DFT results

| Formula | Symmetry | Case | experiment | Method | Remark | Result |
|---|---|---|---|---|---|---|
| NiPt2Ru3 | C2/m | - | - | WC | - | density of states within about 0.2 eV of the Fermi level 1.236 states/eV per atom |
| BeCd2SeTe2 | Cm | - | - | r²SCAN | - | mean electron effective mass 0.14 electron masses |
| O2SSbZr4 | P-6m2 | - | - | HSE | - | volume 15.9 Å³ per atom |
| Sc6AsS4 | Cmcm | - | - | BEEF-vdW | doubtful: it includes the strain energy of another functional's geometry | formation energy -1.63 eV per atom |
| Au8Ni | I4/mmm | -1% uniaxial deformation along [100] | - | EAM (force field) | - | volume 16.3 Å³ per atom |
| C7H4BrNS | P2_1 | - | - | r²SCAN+D3(BJ) | - | volume 12.5 Å³ per atom |
| FeNTi | P4/nmm | AFM ↑↑↓↓ | - | rVV10 | - | density of states within about 0.4 eV of the Fermi level 0.776 states/eV per atom; largest spin moment on one atom 1.652 μB; energy relative to the parallel start 136.8 meV per Fe atom |
| perovskite potassium zinc fluoride | Pm-3m | +2.4% equibiaxial strain in (110) | unstrained KZnF3 (Pm-3m): volume = 13.29 Å³/atom (diffraction) | WC | - | volume 13.7 Å³ per atom |
| Ti4CdC3 | P63/mmc | - | - | PET-OMAD-S (machine-learned potential) | - | volume 12.3 Å³ per atom |
| HfN6Sc5 | C2/m | - | - | MS-B86bl | - | density of states within about 0.4 eV of the Fermi level 0.121 states/eV per atom |
| Li2O6SiW | R-3 | ordered R-3 structure with 100% unlike-atom pairs | - | GGA-PBEsol | - | hole mass (harmonic mean over directions) 2.571 m_e; highest zone-centre vibration of the computed cell 839.2 cm⁻¹; energy relative to the R3 order 3.835 meV/atom |
| C4H3RuO4P | Cc | - | - | GGA-PBEsol | doubtful | mean electron effective mass 4.95 electron masses |